| formula | symmetry | system | theory | volume [Å³/atom] | observed |
|---|---|---|---|---|---|
| Hf24SnGe7O64 | P-42m | - | DFT-r2SCAN | 10.9 | - |
| orthorhombic Cu₄Dy₃Sn₄ | Immm, no. 71 | - | DFT-r2SCAN | 20.4 | - |
| Zr | P-6m2 | no spin | DFT-r2SCAN | 23.9 | Zr (Im-3m): volume = 23.72 Å³/atom (diffraction) |
| Hg3Se2S | Cc | - | r2SCAN+rVV10 | 27.8 | - |